DFT results

Task: estimate the PBE result for RbCrO₂ (space group R3̄m).
Answer: maximum on-site magnetic moment 2.41 μB, magnetization 0.00 T and energy gain of the FM state over the most stable alternative spin configuration -7 meV per magnetic atom

Task: estimate the r²SCAN result for LiCuMnSe₂ (space group P3m1).
Answer: magnetization M 0.0 μB/atom

Q: What does r²SCAN give for RbO₃ (space group Amm2)?
A: The maximum on-site magnetic moment is 0.30 μB, the magnetization is 0.00 T and the energy gain of the FM state over the most stable alternative spin configuration is -1 meV per magnetic atom.

Task: estimate the diffusion Monte Carlo on cohesion (with LDA's fixed nodes, against r²SCAN+rVV10) result for TeO3 (space group R-3c).
Answer: diffusion Monte Carlo correction to the cohesive energy -0.48 eV per atom

Q: What does r²SCAN give for Ni₂BeAl (space group Fm3̄m)?
A: The volume is 10 Å³/atom.

Q: What does r²SCAN+U give for FeVMoO₇ (space group P2₁/c)?
A: The maximum on-site magnetic moment is 3.97 μB, the magnetization is 0.00 T and the energy gain of the FM state over the most stable alternative spin configuration is -4 meV per magnetic atom.
Measurements on FeVMoO7 (P-1) find an ordered moment of 4 μB (for Fe, at 4 K, by neutron diffraction).

Task: estimate the r²SCAN+U result for MnPd2O4 (space group I41/amd).
Answer: magnetization M 0.4 μB/atom

Q: What does r²SCAN give for CaCuFe₂O₅ (space group P2₁/m)?
A: The E_form is -1.8 eV per atom.

Task: estimate the r²SCAN+U result for CoAlO₃ (space group R3̄).
Answer: G-modulus 161 GPa and modulus of elasticity in tension 401 GPa

Task: estimate the r²SCAN result for CsRbPtHg (space group F4̄3m).
Answer: magnetization M 0.0 μB/atom

Task: estimate the r²SCAN result for BiGeOsO₆ (space group P312).
Answer: maximum on-site magnetic moment 1.31 μB, magnetization 0.00 T and energy gain of the FM state over the most stable alternative spin configuration -66 meV per magnetic atom

Q: What does r²SCAN give for Ra₂IrO₅ (space group P4/mmm)?
A: The calculated smallest direct gap is 0.59 eV.